Calculations on ordered Sn$_{1.5}$Ge$_{2.5}$Pb$_3$ in #8 with GGA-PBEsol yield a mean atomic volume of 32.7 Å^3/atom. Calculations on Rb3K2CuAsP in R3m with PET-MAD-S 1.6 (machine-learned potential) yield a mean atomic volume of 31.6 Å^3/atom. Calculations on Mg$_3$Be$_4$S$_3$Te$_4$ in #160 with PET-OMat-S (machine-learned potential) yield a mean atomic volume of 23.2 Å^3/atom. Calculations on Sc$_2$IrNi$_2$Pt in #15 with PET-OMat-S (machine-learned potential) yield a mean atomic volume of 15.4 Å^3/atom. With GGA-PBEsol, we obtain for Fe$_2$Ni$_{12}$AlGa in #139 a mean atomic volume of 10.8 Å^3/atom. With HSE, we obtain for GaAlBAs$_3$ in #8 a mean atomic volume of 19.5 Å^3/atom. Measurements on ZnS (P63mc) find a volume of 19.81 Å³/atom (diffraction). Calculations on wurtzite zinc monosulfide in #186 with Stillinger-Weber (force field) yield a mean atomic volume of 19.7 Å^3/atom. Calculations on Ba$_2$Lu$_2$O$_5$ in #123 with SOGGA yield a mean atomic volume of 16.8 Å^3/atom.